Simulation summary

## KF (space group Fm-3m), (001) in-plane biaxial strain of +1%
GW (G0W0 from LDA) results
computed smallest direct gap: 10.09 eV
lab value: unstrained KF (rocksalt, Fm-3m): band gap 10.7 eV

## cubic KTaO3, (001) in-plane biaxial strain of -2%
LAK results
computed smallest direct gap: 3.521 eV
lab value: unstrained KTaO3 (Pm-3m): smallest direct gap 4.15 eV (295 K, spectroscopic ellipsometry)